Simulation summary

GaSbTe3, 2D slab
functional: DFT-HSE06
calculated band gap: 0.0 eV

Fe3Au3O8 in R32
functional: DFT-PBEsol
calculated band gap: 0.0 eV

MoSeTe in P-6m2, biaxial ε∥ = +1.5%, (0001) plane
functional: PBE+rVV10L
calculated band gap: 0.4 eV

Ti2ZrWSi4 in Pm
functional: DFT-PBE
calculated band gap: 0.0 eV

zinc-blende gallium(III) nitride
functional: DFT-PBE
calculated band gap: 1.6 eV
observed: band gap = 3.3 eV (zincblende, 0 K, direct)

lanthanum metal in Im-3m, at a pressure of 2 GPa
functional: DFT-PBE
calculated band gap: 0.0 eV
observed: La (γ, Im-3m) at ambient pressure: band gap = 0 eV (metallic, no gap)

CdZnSSe in Pmm2, +1.6% biaxial strain in the (001) plane
functional: GLLB-SC
calculated band gap: 1.9 eV
observed: Cd0.5Zn0.5S0.5Se0.5 (wurtzite, P63mc): band gap = 2.45 eV (film, 300 K, optical transmission)

SiGe7 in Pmm2
functional: PBE+rVV10L
calculated band gap: 0.0 eV

ScGe2SbTe5 in P3m1, biaxial ε∥ = +1.2%, (0001) plane
functional: GW (G0W0@PBE)
calculated band gap: 0.5 eV

zinc-blende ScN in F-43m
functional: GW (G0W0@LDA)
calculated band gap: 3.6 eV
observed: ScN (Fm-3m): band gap = 0.9 eV

In3GaSe4 in P3m1, -3% biaxial strain in the (0001) plane, other dimensions held
functional: HSE06@PBE
calculated band gap: 1.5 eV

scheelite calcium tungsten oxide, biaxial ε∥ = -2%, (001) plane
functional: DFT-PBE
calculated band gap: 4.0 eV

layered α-lithium metaaluminate
functional: WC
calculated band gap: 6.4 eV

YLuO3 in P3m1, P3m1-ordered, unlike-pair fraction 50%
functional: HSEsol
calculated band gap: 5.5 eV

Y3In2AlN6 in P4mm
functional: revPBE
calculated band gap: 0.5 eV

zinc(II) selenide in P63mc, fixed ZnS cell
functional: HSE06@PBE
calculated band gap: 3.2 eV
observed: unstrained ZnSe (F-43m): band gap = 2.7 eV (bulk)